Computed values

Compound	Space group	Case	Functional	Remark	Result	measured
Li₂BaZn₂	R3̄m, #166	-	r2SCAN	-	formation energy -0.13 eV/atom	-
Rb7CaLu6F27	R3	-	r2SCAN	without LO-TO splitting	highest optical phonon frequency at Γ 518 1/cm	-
Ti₂Al₆SiC	R3̄m, #166	-	r2SCAN	-	flat-surface absorptance averaged over the solar spectrum 19 %; localised surface plasmon Q factor (−ε_1/ε_2) for 532 nm light 1.15; R at 532 nm 82 %; T_vis (daylight, 10 nm thick film) 9 %; ΔR between polarizations at 532 nm 7 points	-
CeZrN₂Se	P3m1, #156	temperature: 300	Boltzmann equation in r²SCAN	-	average κ_L (r2SCAN, 300 K) 9.7 W/m·K	-
LiHgTa₂O₆	R3̄, #148	-	HSE06	-	calculated minimum vertical gap between the valence and conduction bands 4.25 eV	-
ScRhPd₂H₂	I4/mmm, #139	-	r2SCAN	-	average volume per atom 11.2 Å^3/atom	-
CaIn2Te	I4/mmm	-	r²SCAN+rVV10	-	crystallographic density D_x 5.38 g/cc; E_compound − E_competing phases 262 meV per atom; cohesive energy (E_coh) 3.20 eV/atom; total DOS at the Fermi energy 0.41 per eV per atom	-
La₄PSe₃	I4/mmm, #139	-	phonons alone in r²SCAN, at 300 K	-	electronic mean free path ℓ at T = 300 K calculated with r²SCAN 8.5 nm	-
Ba₂MgH₆	P3̄m1, #164	-	r²SCAN+rVV10	-	crystallographic density D_x 4.05 g/cc; E_compound − E_competing phases -28 meV per atom; cohesive energy (E_coh) 2.85 eV/atom	-
β-PbO	Pbcm	-	HSE06	-	calculated minimum vertical gap between the valence and conduction bands 3.26 eV; calculated band gap including spin-orbit coupling 2.85 eV	band gap = 2.7 eV (β-PbO massicot, orthorhombic); PbO (P4/nmm): smallest direct gap = 2.84 eV (300 K, optical absorption)
YB3O6	P1	-	r2SCAN	-	average volume per atom 11.5 Å^3/atom	-
spinel Y₂ZnSe₄	-	-	r²SCAN+rVV10	-	lowest zone-center optical phonon frequency 51 1/cm; maximum phonon frequency ω_max 252 1/cm	-
BeTe	P6₃mc, #186	-	a thermal average over PBEsol's bands (fitted to HSE06's, with spin-orbit coupling)	-	hole conductivity effective mass (HSE06 bands) 0.440 m₀	-
Ti₄As₃	I4̄3d, #220	-	r2SCAN	-	average volume per atom 16.1 Å^3/atom	-
ScMgPtTl	F4̄3m, #216	-	r2SCAN	-	formation energy -0.52 eV/atom	-
tetragonal zircon BiVO4	I41/amd	-	Pollmann-Büttner model on r²SCAN+D4, with the ions' screening	-	phonon-screened direct-exciton binding energy E_b 0.0630 eV; phonon-screened direct exciton radius 5.2 Å	-
SrZrO₃	P4mm, #99	-	r2SCAN	-	static dielectric constant ε_0 92.3	SrZrO3 (Pnma): static permittivity = 38 (ceramic, 293 K)
beta-HgS	F-43m	-	PBEsol	-	fully quasi-harmonic average linear thermal expansivity at 300 K using the PBEsol functional 3.2 ppm/°C; magnitude ratio of negative to positive mode contributions to the CTE at 300 K (PBEsol) 66 %	linear thermal expansion coefficient = 7.7 10⁻⁶/K (zincblende, 300 K)
K₂Cu₂ThS₄	C2/m, #12	-	r2SCAN	-	formation energy -1.43 eV/atom	-
CaHgC4	P6/mmm	-	r2SCAN	-	crystallographic density D_x 5.56 g/cc; E_compound − E_competing phases 17 meV per atom; cohesive energy (E_coh) 5.68 eV/atom; total DOS at the Fermi energy 0.21 per eV per atom	-
Tl₂TiF₆	P3̄m1, #164	-	derived from a calculation of effective masses (r²SCAN on HSE06's structure, without spin-orbit coupling)	-	heavier-to-lighter carrier mean effective mass ratio (r2SCAN) 9.61	-
β-SnS	Cmcm	-	r2SCAN	-	hole effective mass in the heaviest direction 0.60 m₀; splitting between the top two valence bands at the VBM 1.60 eV; smallest splitting between the lowest and next conduction bands near the conduction band minimum 2.61 eV; smallest energy separation to the next band among states near the valence band maximum 1.28 eV; r2SCAN hole effective mass averaged in the layer plane 0.09 m₀	SnS (orthorhombic, Pnma): hole mass = 0.95 m_e (density-of-states)
LiTi2Mo	Fm-3m	-	r2SCAN	-	formation energy 0.14 eV/atom	-
Zr(SCN)₂S	P1̄, #2	-	r2SCAN	-	average volume per atom 23.1 Å^3/atom	-